Simulation summary

rocksalt PbTe by revTPSS (remark: without LO-TO splitting) → highest-frequency Γ mode without LO–TO splitting 48 1/cm [experiment: highest zone-centre phonon = 31.46 cm⁻¹ (rocksalt, 296 K, inelastic neutron scattering)]
hexagonal CrSi<sub>2</sub>, 4.5 GPa by TPSS (remark: without LO-TO splitting) → highest-frequency Γ mode without LO–TO splitting 503 1/cm [experiment: CrSi2 (P6422) at ambient pressure: highest zone-centre phonon = 456 cm⁻¹ (single crystal, 295 K, circularly polarised Raman)]
CoAl3 (P4/mmm) by PET-OMat-S (machine-learned potential) (remark: without LO-TO splitting) → highest-frequency Γ mode without LO–TO splitting 414 1/cm
Hg<sub>2</sub>Pb<sub>2</sub>SeTe<sub>3</sub> (Cm) by PET-OMAD-S (machine-learned potential) (remark: without LO-TO splitting) → highest-frequency Γ mode without LO–TO splitting 169 1/cm
ordered Hf<sub>0.5</sub>Zr<sub>0.5</sub>O<sub>2</sub> (P-4m2), under uniaxial strain of -1% in the [001] direction by PET-OMAD-S (machine-learned potential) (remark: without LO-TO splitting) → highest-frequency Γ mode without LO–TO splitting 649 1/cm
SnTe, sheet by MACE-MPA-0 (machine-learned potential) (remark: doubtful: it relaxed to a cell whose proportions differ from the given one's by over 8%; without LO-TO splitting) → highest-frequency Γ mode without LO–TO splitting 153 1/cm
CuAl2O2S2 (Imma) by SevenNet-l3i5 (machine-learned potential) (remark: without LO-TO splitting) → highest-frequency Γ mode without LO–TO splitting 584 1/cm
HgSeTeZn (Pmm2) by Stillinger-Weber (force field) (remark: without LO-TO splitting) → highest-frequency Γ mode without LO–TO splitting 302 1/cm
GePb3 (P-4m2) by PET-MAD-S 1.6 (machine-learned potential) (remark: without LO-TO splitting) → highest-frequency Γ mode without LO–TO splitting 182 1/cm
AuCuIn<sub>2</sub> (P-3m1) by PET-OMat-S (machine-learned potential) (remark: without LO-TO splitting) → highest-frequency Γ mode without LO–TO splitting 198 1/cm
ordered Mg<sub>0.5</sub>Zn<sub>0.5</sub>O (P4mm), under uniaxial strain of -1.5% in the [001] direction by DFT (PBEsol) (remark: without LO-TO splitting) → highest-frequency Γ mode without LO–TO splitting 636 1/cm
Cu<sub>2</sub>Ni (Fm-3m) by r2SCAN meta-GGA (remark: without LO-TO splitting) → highest-frequency Γ mode without LO–TO splitting 265 1/cm
cubic SrTiO3 (Pm-3m), on the lattice of BaTiO3 by DFT (PBEsol) (remark: without LO-TO splitting) → highest-frequency Γ mode without LO–TO splitting 472 1/cm [experiment: unstrained SrTiO3 (cubic perovskite, Pm-3m): highest zone-centre phonon = 544 cm⁻¹ (single crystal, 300 K, infrared ellipsometry)]
zincblende AsIn (F-43m), under uniaxial strain of +1% in the [111] direction by DFT (PBEsol) (remark: without LO-TO splitting) → highest-frequency Γ mode without LO–TO splitting 208 1/cm [experiment: unstrained AsIn (F-43m): highest zone-centre phonon = 214.8 cm⁻¹]
HfO<sub>6</sub>Sr<sub>2</sub>Ti (I4/m) by SevenNet-l3i5+D3(BJ) (machine-learned potential) (remark: without LO-TO splitting) → highest-frequency Γ mode without LO–TO splitting 815 1/cm
AgCl<sub>6</sub>Cs<sub>2</sub>Ga (P-3m1), uniaxial ε_[0001] = +2.4%, ε<sub>⊥</sub> = 0 by SevenNet-l3i5+D3(BJ) (machine-learned potential) (remark: without LO-TO splitting) → highest-frequency Γ mode without LO–TO splitting 257 1/cm
Ge<sub>2</sub>Ru<sub>2</sub>Th (I4/mmm) by r2SCAN meta-GGA (remark: without LO-TO splitting) → highest-frequency Γ mode without LO–TO splitting 284 1/cm
Al<sub>4</sub>BaSi<sub>3</sub> (P4/mmm) by DFT (PBE) (remark: without LO-TO splitting) → highest-frequency Γ mode without LO–TO splitting 359 1/cm
SSe<sub>2</sub>Sn<sub>3</sub> (P-3m1), 4.5 GPa by DFT (PBE) (remark: without LO-TO splitting) → highest-frequency Γ mode without LO–TO splitting 212 1/cm
HfMoN<sub>3</sub>Zr (P3m1) by SevenNet-0 (machine-learned potential) (remark: without LO-TO splitting) → highest-frequency Γ mode without LO–TO splitting 481 1/cm
NiRu<sub>7</sub> (P4/mmm) by GFN1-xTB (tight binding) (remark: doubtful: it relaxed to a cell whose proportions differ from the given one's by over 8%; without LO-TO splitting) → highest-frequency Γ mode without LO–TO splitting 122 1/cm
ClNZr, freestanding sheet, -0.75% in-plane uniaxial strain perpendicular to the shortest lattice vector by DFT (PBEsol) (remark: without LO-TO splitting) → highest-frequency Γ mode without LO–TO splitting 653 1/cm
FeGa<sub>2</sub>S<sub>4</sub> (P-42m) by PET-OMat-S (machine-learned potential) (remark: not the ground state; without LO-TO splitting) → highest-frequency Γ mode without LO–TO splitting 324 1/cm
HfSi (Cmmm) by DFT (PBEsol) (remark: without LO-TO splitting) → highest-frequency Γ mode without LO–TO splitting 319 1/cm
ClIn (Cmcm), under uniaxial strain of +1.2% in the [010] direction by DFT (PBEsol) (remark: without LO-TO splitting) → highest-frequency Γ mode without LO–TO splitting 129 1/cm
Al<sub>7</sub>Cu<sub>2</sub>Ru<sub>5</sub> (P4/mmm) by PET-OMat-S (machine-learned potential) (remark: without LO-TO splitting) → highest-frequency Γ mode without LO–TO splitting 392 1/cm
C<sub>8</sub>PbSi<sub>7</sub> (P3m1) by DFT-LDA (remark: without LO-TO splitting) → highest-frequency Γ mode without LO–TO splitting 949 1/cm
AuMn<sub>4</sub>Zn<sub>3</sub> (P4/mmm) by MACE-MPA-0 (machine-learned potential) (remark: without LO-TO splitting) → highest-frequency Γ mode without LO–TO splitting 211 1/cm
ordered W<sub>0.5</sub>Mo<sub>0.5</sub>Se<sub>2</sub> (P-6m2), ε<sub>biax</sub> = +1.6% in the (0001) plane, all other strains zero by PBE+D3(BJ) (remark: without LO-TO splitting) → highest-frequency Γ mode without LO–TO splitting 344 1/cm
hexagonal close-packed Li by revPBE (remark: without LO-TO splitting) → highest-frequency Γ mode without LO–TO splitting 321 1/cm
ordered InP<sub>0.5</sub>As<sub>0.5</sub> (P3m1) by PBE+D3 (remark: without LO-TO splitting) → highest-frequency Γ mode without LO–TO splitting 300 1/cm
Ag<sub>2</sub>Sc (I4/mmm) by PET-OMAD-S (machine-learned potential) (remark: without LO-TO splitting) → highest-frequency Γ mode without LO–TO splitting 223 1/cm